Calculated properties

According to LAK, Hf4 N5 W1 (space group #139) (remark: doubtful: it includes the strain energy of another functional's geometry) has a ΔHf of -1.40 eV per atom.

At the DFT-LDA level, Hf1 O6 Pb2 Zr1 (space group #25) shows a ΔHf of -2.87 eV per atom.

At the GGA-PBE level, TmCoGe (space group Pnma) shows a ΔHf of -0.68 eV per atom.

According to GGA-PBEsol, Cd1 Ga2 Na1 Pd1 (space group #129) has a ΔHf of -0.25 eV per atom.

At the PBE+D3(BJ) level, bismuth diselenide (BiSe2) (space group #12) shows a ΔHf of -0.31 eV per atom.

At the MACE-MPA-0 (machine-learned potential) level, ZnHgSeTe (space group R3m) shows a ΔHf of -0.34 eV per atom.

At the r²SCAN level, O8 Si2 Sr2 Zr1 (space group #100) (remark: doubtful: it includes the strain energy of another functional's geometry) shows a ΔHf of -3.31 eV per atom.

According to SevenNet-l3i5 (machine-learned potential), P4 Si2 Sr3 (space group #15) has a ΔHf of -0.89 eV per atom.

At the r²SCAN level, CsCl-type ThBi shows a ΔHf of -0.64 eV per atom.

According to DFT-LDA, Co2 Mo1 P2 Re1 (space group #31) (remark: doubtful: it includes the strain energy of another functional's geometry) has a ΔHf of -0.61 eV per atom.

According to r²SCAN, C1 Mo2 N3 Ta2 (space group #12) (remark: doubtful: it includes the strain energy of another functional's geometry) has a ΔHf of -0.73 eV per atom.

At the LAK level, Nb3RuCN2 (space group I4mm) (remark: doubtful: it includes the strain energy of another functional's geometry) shows a ΔHf of -0.53 eV per atom.

At the GGA-PBEsol level, Co1 Pt3 Si4 (space group #107) (remark: doubtful: it includes the strain energy of another functional's geometry) shows a ΔHf of -0.60 eV per atom.

According to PBE+U, EuCuAl (space group Amm2) has a ΔHf of -0.20 eV per atom.

At the r2SCAN+D3(BJ) level, Bi2 Cl2 Sc1 Ta1 (space group #10) shows a ΔHf of -0.70 eV per atom.

At the PBE+U level, B2 Ni1 O6 Sr2 (space group #14) shows a ΔHf of -2.81 eV per atom.

At the PET-OMat-S (machine-learned potential) level, C1 Cr3 N2 (space group #71) shows a ΔHf of -0.23 eV per atom.

According to GGA-PBEsol, Pb4 S1 Se2 Te1 (space group #156) has a ΔHf of -0.34 eV per atom.

At the SevenNet-l3i5 (machine-learned potential) level, Hg1 Pb1 S1 Se1 (space group #160) shows a ΔHf of -0.27 eV per atom.

At the DFT-LDA level, Cu4 Li1 Y1 (space group #216) shows a ΔHf of -0.18 eV per atom.

At the r²SCAN level, Au1 Cr4 In1 Te8 (space group #216) (remark: doubtful: it includes the strain energy of another functional's geometry) shows a ΔHf of -0.41 eV per atom.

According to GGA-PBEsol, C2 N5 Ti7 (space group #12) (C2/m-type order, 48% pairs of dissimilar atoms) has a ΔHf of -1.65 eV per atom.

At the GGA-PBEsol level, Cu1 Ti1 (space group #166) (remark: doubtful: it includes the strain energy of another functional's geometry) shows a ΔHf of 0.11 eV per atom. Experiment gives Cu1 Ti1 (P4/nmm) a formation enthalpy of -22.25 kJ/mol, or -0.1153 eV/atom (calorimetry).

According to r²SCAN, Ga4TeSe2S (space group P3m1) (P3m1 order with 12% unlike pairs) (remark: doubtful: it includes the strain energy of another functional's geometry) has a ΔHf of -0.61 eV per atom.